{"compound": "manganese disulphide (MnS₂)", "space_group": "No. 186", "system": "nanosheet, 4L", "method": "LDA", "calculated band gap [eV]": 0.00, "experiment": "bulk MnS2 (Pa-3): band gap 2.0 eV (approximate value quoted from Zhou et al.)"}
{"compound": "Al₅Co₄Fe(1 1 0)", "space_group": "No. 123", "system": "film thickness 4.0 Å", "method": "PBEsol+DMFT", "calculated band gap [eV]": 0.00}
{"compound": "CoFe₁₀Mn₂Ni", "space_group": "No. 38", "method": "PBEsol", "remark": "doubtful", "magnetic moment per atom [μ_B/atom]": 1.35}
{"compound": "CaGeZn", "space_group": "No. 189", "method": "r2SCAN+SOC", "calculated band gap [eV]": 0.00}
{"compound": "gallium monosulfide (GaS)", "space_group": "No. 12", "system": "nanosheet, 2L", "method": "LDA", "calculated band gap [eV]": 1.99, "experiment": "GaS (beta-GaS, hexagonal layered, P63/mmc): band gap 2.44 eV (few layers, 10.3 nm, spectroscopic imaging ellipsometry)"}
{"compound": "cubic dimagnesium germanide", "system": "vanadium replacing Mg, on 1 of 32 sublattice sites", "method": "LDA", "remark": "doubtful: the moment doesn't fit the electron count, so bands are partly filled on this k-mesh", "calculated gap between the highest occupied and lowest unoccupied levels [eV]": 0.000}
{"compound": "PtSSe", "space_group": "No. 166", "system": "nanosheet, 4L", "method": "HSE06+D3", "calculated smallest direct gap [eV]": 1.710}
{"compound": "MgCdZnTe3", "space_group": "Imm2", "system": "(010) surface, 8.9 Å film", "method": "r2SCAN+D3(BJ)+SOC", "remark": "doubtful: it includes the strain energy of another functional's geometry", "E_surf [J m⁻²]": 0.41}
{"compound": "AsCs₂Te₃", "space_group": "No. 14", "system": "neutral V_As center, 24-atom supercell, elemental reference states", "method": "r2SCAN+D3(BJ)", "energy of formation [eV]": 0.70}
{"compound": "Ga₃La₄Sn", "space_group": "No. 25", "system": "Ge_Ga center (site 1 of 3), on 1 of 12 sublattice sites", "method": "HSE06", "substitution energy E_sub [eV]": -0.65}
{"compound": "S₅Te₃Zn₈", "space_group": "No. 8", "method": "PET-OMAD-S (machine-learned potential)", "formation enthalpy [eV per atom]": -0.61}
{"compound": "Ge₃Sr₅", "space_group": "No. 140", "method": "PBEsol", "remark": "doubtful: the average over energy may be far from the value at the Fermi level itself, and can even change the other way", "mean density of states in a window of roughly ±0.4 eV centred on E_F [states/eV per atom]": 0.559}
{"compound": "Bi₃Pd₄", "space_group": "No. 139", "system": "neutral Cᵢ center, 35-atom supercell", "method": "HISS", "mean density of states in a window of roughly ±0.4 eV centred on E_F [states/eV per atom]": 0.320}
{"compound": "Cu₂GeSe₂Te₂Zn", "space_group": "No. 42", "method": "AM05", "calculated band gap [eV]": 0.00}
{"compound": "Al₈Rh", "space_group": "No. 139", "method": "MACE-MPA-0 (machine-learned potential)", "atomic volume [Å3/atom]": 15.5}
{"compound": "AlGa₂Se₄Te₂Tl₃", "space_group": "No. 8", "method": "r2SCAN+D3(BJ)", "mixing enthalpy with respect to Cm Tl₃Ga₃Se₄Te₂ and Cm Tl₃Al₃Se₄Te₂ [meV/atom]": 2.701}
{"compound": "CoCuNiTi", "space_group": "No. 216", "system": "Rh_Ni center, on 1 of 8 sublattice sites", "method": "r2SCAN", "unit-cell edge length a [Å]": 5.737, "doped-site bond distance d_avg, averaged over the 8 nearest neighbours [Å]": 2.525, "volume change per atom [%]": 1.024}
{"compound": "NbZn₅Zr₄(1 1 0)", "space_group": "No. 123", "system": "film thickness 7.1 Å", "method": "PBEsol", "calculated band gap [eV]": 0.00}
{"compound": "AlClH₄Na₂O₄", "space_group": "No. 129", "system": "neutral Clᵢ center, 48-atom supercell, elemental reference states", "method": "PBEsol+D3(BJ)", "remark": "doubtful: it includes the strain energy of another functional's geometry", "energy of formation [eV]": 1.60}
{"compound": "In₂Mg", "space_group": "No. 139", "system": "neutral Mg_In center, 27-atom supercell", "method": "MS2", "mean density of states in a window of roughly ±0.4 eV centred on E_F [states/eV per atom]": 0.427}
{"compound": "Ge₃HfPd₃Sc₂(0 1 0)", "space_group": "No. 38", "system": "film thickness 17.4 Å", "method": "r2SCAN+D3(BJ)", "workfunction [eV]": 3.51}
{"compound": "Pd₂Pt₃Zn₄(112̄0)", "space_group": "No. 164", "system": "film thickness 8.5 Å", "method": "r2SCAN", "E_surf [J m⁻²]": 1.46}
{"compound": "RbSSnTe₂", "space_group": "No. 2", "method": "r2SCAN", "calculated smallest direct gap [eV]": 1.283}
{"compound": "CoFeNi₂Pt₄", "space_group": "No. 139", "method": "PBEsol", "formation enthalpy [eV per atom]": -0.13}
{"compound": "InGa2PAs2", "space_group": "Cm", "system": "neutral P-on-As antisite (next to 3 Ga and 1 In), 36-atom cell", "method": "HSE06", "calculated widest gap in the density of states around E_F [eV]": 1.217, "calculated gap between the highest occupied and lowest unoccupied levels [eV]": 1.217}
{"compound": "Ca₃Li₄N₆Si₂", "space_group": "No. 12", "system": "neutral V_Ca center (12-fold site), 30-atom supercell, elemental reference states", "method": "MACE-MPA-0 (machine-learned potential)", "energy of formation [eV]": 3.56}
{"compound": "ScPdAuZn", "space_group": "F-43m", "system": "neutral Au-on-Pd antisite, 32-atom cell", "method": "HSE06", "mean density of states in a window of roughly ±0.4 eV centred on E_F [states/eV per atom]": 0.382}
{"compound": "Au₃Sn₄", "system": "(100)-oriented slab, around 8 Å in thickness, indices relative to the ordered structure's axes, outermost Sn exchanged for Bi", "method": "r2SCAN", "workfunction [eV]": 4.18}
{"compound": "ZrNiBi", "space_group": "Cmcm", "system": "sheet, 1 layer", "method": "LDA", "mean density of states in a window of roughly ±0.2 eV centred on E_F [states/eV per atom]": 0.590}
{"compound": "Ag₄In₈La", "space_group": "No. 12", "method": "HSE06", "mean density of states in a window of roughly ±0.4 eV centred on E_F [states/eV per atom]": 0.310}
{"compound": "Ba₂NiO₆U", "space_group": "No. 225", "method": "TM", "formation enthalpy [eV per atom]": -2.80}
{"compound": "In₃La₃Zn₈", "space_group": "No. 12", "system": "neutral La_In center (8-fold site), 28-atom supercell, elemental reference states", "method": "MACE-MPA-0 (machine-learned potential)", "energy of formation [eV]": 0.77}